crystal, symmetry, case, functional, remark, result, experiment
rhombohedral BiPd₅Sn, R3m, -, GGA-PBEsol, -, density of electronic states g(E) within roughly 0.2 eV on either side of the Fermi level 0.519 states/eV per atom, -
trigonal GaInNSb, P3m1, -, DFT-LDA, without LO-TO splitting, ω_max(Γ) 691 cm^-1, -
famatinite-type Cu₃SbSe₄, -, ε_biax = +2% in the (001) plane, GGA-PBEsol, -, strain along the (001) plane normal -2.798 %, -
monoclinic ordered RbO₃Br₀.₅Cl₀.₅, Cm, -, WC, -, hole effective mass (harmonic mean over directions) 2.288 mₑ, -
orthorhombic AsCaIMg, Pmm2, -, AM05, -, average volume per atom 36 Å³ per atom, -
orthorhombic B₆Cr₃Ni, Amm2, -, GGA-PBE, -, ΔEf -0.4 eV per atom, -
monoclinic BGa₂InN₄, Cm, at 10 gigapascals, GGA-PBEsol, -, effective mass of electrons 0.23 mₑ, -
monoclinic ordered Ge₀.₁₂₅Si₀.₈₇₅, C2/m, "(010)-plane biaxial strain: +1.5%, cell clamped out of plane", r2SCAN meta-GGA, -, mean NN distance 2.381 Å; shortest bond length from Ge to its first coordination sphere 2.404 Å; d_max from Ge to its first coordination shell 2.429 Å, -
trigonal GeSi₁₁, P3m1, -, LAK, doubtful: it includes the strain energy of another functional's geometry, ΔEf 0.0 eV per atom, -
AgCl₆Cs₂Sb double perovskite, Fm-3m, shear strain of +3.6% between the [110] and [001] directions, GGA-PBEsol, -, strain energy 1.067 meV atom⁻¹; shearing stress (τ) 0.320 GPa, -
wurtzite ZnS, P63mc, -, GGA-PBEsol, -, modulus of rigidity (Hill average) 34.01 GPa; Young's modulus (Voigt–Reuss–Hill average) 89.19 GPa; elastic stiffness c11 126.5 GPa; elastic stiffness c12 59.94 GPa; elastic stiffness c13 46.41 GPa, "shear modulus = 33.3 GPa (single crystal), Young's modulus = 87.3 GPa (single crystal), C11 = 124 GPa (single crystal, ultrasonic), C12 = 59 GPa (single crystal, ultrasonic), C13 = 45 GPa (wurtzite (2H), single crystal, 298 K)"
rhombohedral Ga₂GeSe₄, R-3m, -, DFT-LDA, -, average volume per atom 21 Å³ per atom, -
trigonal Ge₂Lu₂O₅, P-3m1, at 6 gigapascals, PET-MAD-S 1.6 (machine-learned potential), -, average volume per atom 13 Å³ per atom, -
trigonal As₂In₆PSb₃, P3m1, -, r2SCAN meta-GGA, -, average volume per atom 31 Å³ per atom, -
orthorhombic As₂CrFe, Pmc2₁, -, SCAN, doubtful: it includes the strain energy of another functional's geometry, ΔEf -0.3 eV per atom, -
VNbO4, Cmmm, -, rSCAN, doubtful: it includes the strain energy of another functional's geometry, ΔEf -2.7 eV per atom, -
Ni2PdIn3, Cmmm, "+3% biaxial strain in the (001) plane, other dimensions held", BLYP, -, density of electronic states g(E) within roughly 0.2 eV on either side of the Fermi level 0.564 states/eV per atom, -
monoclinic C₆Nb₂SrTa, Cm, ε_biax = -2.4% in the (010) plane, GGA-PBE, -, density of electronic states g(E) within roughly 0.2 eV on either side of the Fermi level 0.397 states/eV per atom; strain energy 10.58 meV atom⁻¹; average in-plane stress (tensile positive) -5.639 GPa, -
monoclinic GeN₄SiSn, Pm, +1% axial strain in the [100] direction, HSE06@PBE, -, theoretical smallest valence-to-conduction band gap at the same k-point 2.994 eV, -
orthorhombic ordered Ge₀.₃Si₀.₇, Imm2, ε_biax = +1.5% in the (001) plane, GGA-PBE, -, theoretical E_gap 0.4 eV, "Ge0.3Si0.7 (alloy, amorphous): optical gap = 1.5 eV (film, hydrogenated (a-Si1-xGex:H))"
Ni3Cu, Cmmm, -, SevenNet-0 (machine-learned potential), -, average volume per atom 11 Å³ per atom, -
cubic AuGaLi₂, F-43m, -, GGA-PBEsol, -, density of electronic states g(E) within roughly 0.2 eV on either side of the Fermi level 0.292 states/eV per atom; mean Fermi velocity ⟨vF⟩ 10.49 10⁵ m/s, -
rhombohedral AlBi₂O₆Ti, R-3, ε_biax = +1.2% in the (0001) plane, GGA-PBEsol, -, average volume per atom 12 Å³ per atom, -
CdI2-type Se₂Sn, -, at 8 gigapascals, PBE+D3(BJ), -, relative volume change -13.93 %, -
GaS, R-3m, +2.4% biaxial strain in the (0001) plane, PBE+D3(BJ), -, strain along the (0001) plane normal -1.425 %, -
CdI2, -, "sheet, -1% biaxial strain in its plane", r2SCAN meta-GGA, -, effective mass of electrons 0.47 mₑ, -
tetragonal CdCl₆Cs₂Pb, P4/mmm, ε_biax = +0.5% in the (001) plane, GGA-PBEsol, -, average volume per atom 32 Å³ per atom, -
cubic AlN, F-43m, +1.6% axial strain in the [111] direction, GGA-PBEsol, -, strain energy 3.393 meV atom⁻¹; uniaxial stress (tension positive) 6.604 GPa, -
A15 IrTi₃, -, -2.4% axial strain in the [111] direction, PET-MAD-S 1.6 (machine-learned potential), -, strain energy 3.722 meV atom⁻¹; uniaxial stress (tension positive) -3.115 GPa, -
triclinic ordered Ta₀.₅Nb₀.₅P, P1, -, PET-MAD-S 1.6+D3(BJ) (machine-learned potential), -, B0 173 GPa, -
monoclinic ordered Mg₀.₂₅Cd₀.₂₅Zn₀.₅O, Cm, -, MACE-MPA-0 (machine-learned potential), -, average volume per atom 13 Å³ per atom, -
cubic Mg₃P₂, Pn-3m, -, r2SCAN meta-GGA, -, calculated density 2.093 g/cc; mean NN distance 2.590 Å; a-axis lattice constant 5.982 Å; ⟨d⟩ from the P site to its 6 NNs 2.590 Å, a = 5.92 Å (diffraction); Mg3P2 (Ia-3): density = 2.055 g/cm³